[DFT (PBEsol)] AgTi7 (Fm-3m): formation energy = 0.08 eV per atom
[MACE-MPA-0 (machine-learned potential)] BaPbAl4S8 (P422), -1.5% biaxial strain in the (100) plane: volume = 24.5 Å³ per atom
[CHGNet 0.3.0+D3(BJ) (machine-learned potential)] GePBr (P63mc) (remark: doubtful: it relaxed to a cell whose proportions differ from the given one's by over 8%): lowest optical phonon at the zone centre (negative if imaginary) = 16.98 cm⁻¹
[revM06] cubic In2Ge2O7, +2.4% uniaxial strain along [110]: calculated band gap = 5.18 eV [measured: unstrained In2Ge2O7 (C2/m): band gap = 4.43 eV]
[DFT (PBEsol)] VNbGe2 (P-6m2), at 5 GPa: lattice constant a = 3.772 Å, lattice constant c = 5.294 Å, density = 7.358 g/cm³, mean distance to the nearest neighbour = 2.527 Å, mean distance from the V site to its 6 nearest neighbours = 2.512 Å
[DFT-LDA] Mo3WTe8 (Imm2), -2.4% uniaxial strain along [100], other dimensions held: energy relative to the unstrained cell = 6.731 meV/atom, uniaxial stress, positive in tension = -3.821 GPa
[r2SCAN meta-GGA] Sc4SnSe3 (Cmmm), -1.5% biaxial strain in the (010) plane: longest distance from Sc to its first shell of neighbours = 2.825 Å, strain normal to the (010) plane = 0.444 %
[MACE-MPA-0+D3(BJ) (machine-learned potential)] rhombohedral Lu6MoO12: elastic constant C44 = 74.51 GPa, Poisson's ratio (Hill average) = 0.316, longitudinal speed of sound in a polycrystal = 5.133 km/s, transverse speed of sound in a polycrystal = 2.663 km/s, elastic Debye temperature = 380.8 K
[HSE06+D3] skippenite (Bi2Se2Te), +3.6% uniaxial strain along [0001]: volume = 31.8 Å³ per atom [measured: unstrained Bi2Se2Te (R-3m): volume = 29.43 Å³/atom (diffraction)]
[DFT (PBEsol)] HgCuSSe (P3m1): volume = 22.3 Å³ per atom
[HSE06 hybrid DFT] D022 NbAl3 (I4/mmm), -1% biaxial strain in the (110) plane: volume = 15.5 Å³ per atom
[r2SCAN meta-GGA] Zr2NbSi2 (P4/mbm), -3.6% uniaxial strain along [110]: lattice constant a = 6.785 Å, lattice constant c = 3.795 Å, density = 6.308 g/cm³, mean distance to the nearest neighbour = 2.565 Å, shortest distance from Zr to its first shell of neighbours = 2.665 Å, longest distance from Zr to its first shell of neighbours = 2.826 Å
[r2SCAN meta-GGA] Ti2TaMo (P4/mmm): density of states within about 0.2 eV of the Fermi level = 1.524 states/eV per atom, mean Fermi velocity = 3.505 10⁵ m/s
[HSE06 hybrid DFT] SrMoFeP2 (I-4m2), spins parallel: calculated band gap = 0.00 eV
[r2SCAN meta-GGA] Y6In3O2 (I4/mmm): formation energy = -1.51 eV per atom
[GLLB-SC] MgZn3SeSTe2 (Cm): mean electron effective mass = 0.14 electron masses
[revM11] C7BrF4N (Pna2_1): calculated smallest direct gap = 9.475 eV
[DFT (PBEsol)] CuAl2O4 spinel, -0.5% uniaxial strain along [111]: net magnetic moment = 0.14 μB per atom
[r2SCAN meta-GGA] LaY3Ge2Mo2O16 (C2), +3% biaxial strain in the (010) plane: volume = 12.8 Å³ per atom
[MACE-MPA-0 (machine-learned potential)] CaMgPb2P4 (Aem2): shear modulus (Hill average) = 6.42 GPa, Young's modulus (Hill average) = 18.37 GPa, highest zone-centre vibration of the computed cell = 308.6 cm⁻¹, energy relative to the I-4 order = 12.13 meV/atom, Poisson's ratio (Hill average) = 0.431, longitudinal speed of sound in a polycrystal = 3.511 km/s
[DFT (PBEsol)] MnFe3Co3Pt (P4mm), -2% biaxial strain in the (001) plane (remark: not the ground state): lattice constant a = 3.502 Å, lattice constant c = 7.437 Å, density = 10.82 g/cm³, mean distance to the nearest neighbour = 2.446 Å, shortest distance from Mn to its first shell of neighbours = 2.478 Å, longest distance from Mn to its first shell of neighbours = 2.728 Å
[M06-SX] HNiOCl (Cm), spins parallel: net magnetic moment = 0.50 μB per atom
[DFT (PBEsol)] TiWIrCu (Pm): density of states within about 0.2 eV of the Fermi level = 0.634 states/eV per atom
[r2SCAN meta-GGA] WNb2O6 (C222): density of states within about 0.2 eV of the Fermi level = 0.650 states/eV per atom